Computed values

| crystal | symmetry | system | functional | bulk modulus [GPa] | expt. |
|---|---|---|---|---|---|
| cubic Li2S | - | under 5 GPa | PBE | 59 | Li2S (Fm-3m) at ambient pressure: bulk modulus 52 GPa |
| Lu | P6_3/mmc, #194 | - | PET-OMAD-S (machine-learned potential) | 48 | bulk modulus 47.6 GPa (hcp) |
| CdZn3Se4 | Cm, #8 | - | PBEsol | 60 | - |
| TiW2 | I4/mmm | - | PBEsol | 229 | - |
| HfTi2C2N | P-3m1, #164 | - | PBEsol | 267 | - |
| zinc-blende BP | - | +1.5% [111] uniaxial strain | PBEsol | 162 | unstrained BP (zinc blende, F-43m): bulk modulus 173 GPa (elastic measurements) |
| tetragonal BaO2 | I4/mmm | - | PBE+D3 | 68 | bulk modulus 105 GPa |
| B2PSb | R3m, #160 | (0001) plane strained biaxially by +1% | PBEsol | 120 | - |
| WVN2 | P-6m2, #187 | - | PBEsol | 376 | - |
| Na4ClF3 | Pm-3m, #221 | - | PBEsol | 37 | - |
| HfSiC2 | P3m1, #156 | - | PBEsol | 170 | - |
| layered alpha-LiAlO2 | - | - | PBEsol | 149 | - |
| LiH | Fm-3m | at 20 GPa | LDA | 101 | LiH (Fm-3m) at ambient pressure: bulk modulus 33.1 GPa (0 K, adiabatic, 7Li isotope) |
| K2Pt | Fm-3m, #225 | - | PBEsol | 17 | - |
| ScGaN2 | R-3m | - | PET-OMAD-S (machine-learned potential) | 219 | - |
| MgZnO2 | R3m, #160 | +0.75% [11-20] uniaxial strain | PBEsol | 132 | - |